First-principles data

r2SCAN meta-GGA gives MgLuAlO4 (Imma) (+1% uniaxial strain along [010]) a cell length a of 5.965 Å, a unit cell dimension b of 6.337 Å, a unit cell dimension c of 8.569 Å, a ρ of 5.952 g/cm³, an avg. NN distance rNN of 1.986 Å and a shortest bond length from Al to its first coordination sphere of 1.919 Å.
HSE06 hybrid DFT predicts that Ga3Al3InP4Sb3 (#8) (+3% biaxial strain in the (001) plane) has a cell length a of 14.10 Å, a unit cell dimension b of 4.223 Å, a unit cell dimension c of 11.99 Å, a ρ of 4.174 g/cm³, an avg. NN distance rNN of 2.470 Å and a shortest bond length from Ga to its first coordination sphere of 2.402 Å.
r2SCAN meta-GGA predicts that ordered SnSe0.5Te0.5 (#25) has a cell length a of 4.354 Å, a unit cell dimension b of 6.208 Å, a unit cell dimension c of 4.526 Å, a ρ of 6.027 g/cm³, an avg. NN distance rNN of 2.944 Å and an average bond length from Sn to its 6 closest atoms of 3.138 Å.
r2SCAN meta-GGA gives intermetallic AgCuIn4 (#123) a cell length a of 4.511 Å, a unit cell dimension c of 6.598 Å, a ρ of 7.801 g/cm³, an avg. NN distance rNN of 2.753 Å and an average bond length from In to its 10 closest atoms of 3.054 Å.
r2SCAN meta-GGA gives the zirconium vanadium boride Zr2VB4 (#71) (+2.4% biaxial strain in the (001) plane) a cell length a of 3.197 Å, a unit cell dimension b of 3.433 Å, a unit cell dimension c of 14.50 Å, a ρ of 5.772 g/cm³, an avg. NN distance rNN of 2.052 Å and a shortest bond length from B to its first coordination sphere of 1.716 Å.
r2SCAN meta-GGA predicts that MgCdO2 (R3m) has a cell length a of 3.373 Å, a unit cell dimension c of 17.07 Å, a ρ of 4.997 g/cm³, an avg. NN distance rNN of 2.022 Å, a shortest bond length from O to its first coordination sphere of 1.940 Å and a longest O–neighbour distance in the first coordination sphere of 2.202 Å.
HSE06 hybrid DFT gives ordered Cs0.5RbNa1.5As (#166) a cell length a of 6.555 Å, a unit cell dimension c of 24.83 Å, a ρ of 2.817 g/cm³ and an avg. NN distance rNN of 3.150 Å.
In experiments on HfS3 (P21/m), a = 5.092, b = 3.595, c = 8.967 Å (diffraction, on the paper's own axes). In experiments on unstrained HfS3 (P21/m), the density is 5.7 g/cm³. HSE06+D3 gives hafnium trisulphide (#11) (+3% uniaxial strain along [100]) a cell length a of 5.231 Å, a unit cell dimension b of 3.565 Å, a unit cell dimension c of 9.083 Å, a ρ of 5.425 g/cm³, an avg. NN distance rNN of 2.309 Å and a shortest bond length from S to its first coordination sphere of 2.057 Å.
When KNbO3 (Amm2) is measured, the density is 4.59 g/cm³ (298 K). HSE06 hybrid DFT predicts that rhombohedral potassium metaniobate (#160) has a cell length a of 5.671 Å, a unit cell dimension c of 6.982 Å, a ρ of 4.611 g/cm³ and an avg. NN distance rNN of 2.048 Å.
r2SCAN meta-GGA predicts that HgMg3Te4 (Amm2) (+1% uniaxial strain along [001]) has a cell length a of 4.589 Å, a unit cell dimension b of 9.146 Å, a unit cell dimension c of 13.06 Å, a ρ of 4.749 g/cm³, an avg. NN distance rNN of 2.805 Å and a shortest bond length from Hg to its first coordination sphere of 2.847 Å.
r2SCAN meta-GGA gives intermetallic Hf3TiIn (#44) a cell length a of 3.257 Å, a unit cell dimension b of 4.117 Å, a unit cell dimension c of 15.76 Å, a ρ of 10.98 g/cm³, an avg. NN distance rNN of 3.000 Å and a shortest bond length from In to its first coordination sphere of 3.077 Å.
r2SCAN meta-GGA gives LaCo2NiC (P4/mmm) a cell length a of 3.919 Å, a unit cell dimension c of 4.157 Å, a ρ of 8.516 g/cm³, an avg. NN distance rNN of 2.146 Å and an average bond length from La to its 12 closest atoms of 2.828 Å.
HSE06 hybrid DFT gives HgCd2S2Te (#44) (-1.5% biaxial strain in the (010) plane) a cell length a of 4.269 Å, a unit cell dimension b of 13.16 Å, a unit cell dimension c of 6.000 Å, a ρ of 6.079 g/cm³, an avg. NN distance rNN of 2.588 Å and a shortest bond length from Hg to its first coordination sphere of 2.576 Å.
r2SCAN meta-GGA gives Ti3Fe2In (P4/mmm) a cell length a of 2.913 Å, a unit cell dimension c of 10.52 Å, a ρ of 6.887 g/cm³, an avg. NN distance rNN of 2.602 Å and an average bond length from In to its 14 closest atoms of 3.130 Å.
HSE06 hybrid DFT gives Al2InB2N5 (#44) (-3% uniaxial strain along [001]) a cell length a of 2.935 Å, a unit cell dimension b of 14.52 Å, a unit cell dimension c of 4.235 Å, a ρ of 4.792 g/cm³, an avg. NN distance rNN of 1.707 Å and a shortest bond length from N to its first coordination sphere of 1.575 Å.
r2SCAN meta-GGA gives Al3AsSb2 (Imm2) (at 4.5 GPa) a cell length a of 4.165 Å, a unit cell dimension b of 12.49 Å, a unit cell dimension c of 5.878 Å, a ρ of 4.337 g/cm³, an avg. NN distance rNN of 2.485 Å and a shortest bond length from As to its first coordination sphere of 2.418 Å.
r2SCAN meta-GGA predicts that ordered Hf0.5Ti0.5GeO4 (#82) has a cell length a of 4.776 Å, a unit cell dimension c of 10.41 Å, a ρ of 6.987 g/cm³, an avg. NN distance rNN of 1.820 Å, a shortest bond length from Hf to its first coordination sphere of 2.091 Å and a longest Hf–neighbour distance in the first coordination sphere of 2.268 Å.
r2SCAN meta-GGA gives Cu2CdHfSe2Te2 (Fmm2) (+0.5% biaxial strain in the (001) plane) a cell length a of 8.560 Å, a unit cell dimension b of 8.620 Å, a unit cell dimension c of 11.78 Å, a ρ of 6.351 g/cm³, an avg. NN distance rNN of 2.530 Å and a shortest bond length from Hf to its first coordination sphere of 2.537 Å.
r2SCAN meta-GGA gives the lead cadmium tin selenide PbCdSn2Se4 (#12) a cell length a of 13.95 Å, a unit cell dimension b of 4.245 Å, a unit cell dimension c of 7.404 Å, a ρ of 6.723 g/cm³, an avg. NN distance rNN of 2.885 Å and an angle between the a and c axes of the conventional cell of 100.5 degrees.
r2SCAN meta-GGA gives intermetallic TaPt5 (#10) a cell length a of 3.937 Å, a unit cell dimension b of 4.013 Å, a unit cell dimension c of 6.223 Å, a ρ of 20.58 g/cm³, an avg. NN distance rNN of 2.735 Å and an average bond length from Ta to its 12 closest atoms of 2.772 Å.
r2SCAN meta-GGA predicts that intermetallic ScZrRuCo (#99) has a cell length a of 3.205 Å, a unit cell dimension c of 6.308 Å, a ρ of 7.593 g/cm³, an avg. NN distance rNN of 2.745 Å, a shortest bond length from Co to its first coordination sphere of 2.723 Å and a longest Co–neighbour distance in the first coordination sphere of 3.215 Å.
r2SCAN+rVV10 gives PdSiS3 (C2/m) (-2.25% uniaxial strain along [010]) a cell length a of 14.03 Å, a unit cell dimension b of 3.326 Å, a unit cell dimension c of 9.193 Å, a ρ of 3.731 g/cm³, an avg. NN distance rNN of 2.176 Å and a shortest bond length from Si to its first coordination sphere of 2.136 Å.
r2SCAN meta-GGA gives AlB4P3As2 (#160) (at 6 GPa) a cell length a of 3.345 Å, a unit cell dimension c of 41.89 Å, a ρ of 3.842 g/cm³, an avg. NN distance rNN of 1.997 Å, a shortest bond length from P to its first coordination sphere of 1.934 Å and a longest P–neighbour distance in the first coordination sphere of 2.024 Å.
r2SCAN meta-GGA predicts that intermetallic SrCaPtAu (#5) has a cell length a of 4.117 Å, a unit cell dimension b of 11.11 Å, a unit cell dimension c of 4.522 Å, a ρ of 8.342 g/cm³, an avg. NN distance rNN of 2.967 Å and an average bond length from Au to its 9 closest atoms of 3.081 Å.
r2SCAN meta-GGA predicts that the magnesium antimonide MgSb2 (#71) has a cell length a of 5.306 Å, a unit cell dimension b of 6.006 Å, a unit cell dimension c of 9.860 Å, a ρ of 5.661 g/cm³ and an avg. NN distance rNN of 3.003 Å.
Measurements on unstrained AgAuS (petrovskaite) find a density of 9.44 g/cm³ (X-ray density). r2SCAN+D3(BJ) gives AgAuS (P21/m) (+1% biaxial strain in the (100) plane) a cell length a of 4.067 Å, a unit cell dimension b of 6.017 Å, a unit cell dimension c of 5.805 Å, a ρ of 8.476 g/cm³, an avg. NN distance rNN of 2.400 Å and a shortest bond length from Ag to its first coordination sphere of 2.520 Å.
HSE06 hybrid DFT gives the sodium beryllium phosphide NaBeP (#129) a cell length a of 3.749 Å, a unit cell dimension c of 6.679 Å, a ρ of 2.228 g/cm³ and an avg. NN distance rNN of 2.460 Å.
In the lab, Li2NiO2 (P-3m1) shows a = 3.095, c = 5.07 Å (powder neutron diffraction). r2SCAN meta-GGA predicts that the lithium nickel oxide Li2NiO2 (#164) has a cell length a of 3.089 Å, a unit cell dimension c of 5.000 Å, a ρ of 4.203 g/cm³ and an avg. NN distance rNN of 1.935 Å.
HSE06 hybrid DFT gives Ca2LiPO (#123) a cell length a of 4.645 Å, a unit cell dimension c of 3.985 Å, a ρ of 2.589 g/cm³ and an avg. NN distance rNN of 2.338 Å.
r2SCAN meta-GGA predicts that the thallium zirconium fluoride Tl2ZrF6 (#164) (at 7.5 GPa) has a cell length a of 5.847 Å, a unit cell dimension c of 4.512 Å, a ρ of 7.632 g/cm³, an avg. NN distance rNN of 2.152 Å, a shortest bond length from F to its first coordination sphere of 2.001 Å and a longest F–neighbour distance in the first coordination sphere of 2.001 Å.
r2SCAN meta-GGA gives intermetallic LaCo4Al (#65) a cell length a of 5.076 Å, a unit cell dimension b of 9.237 Å, a unit cell dimension c of 3.981 Å, a ρ of 7.146 g/cm³, an avg. NN distance rNN of 2.519 Å and an average bond length from Al to its 8 closest atoms of 2.659 Å.
r2SCAN meta-GGA predicts that the scandium oxide Sc3O (#182) has a cell length a of 5.638 Å, a unit cell dimension c of 5.200 Å, a ρ of 3.500 g/cm³ and an avg. NN distance rNN of 2.245 Å.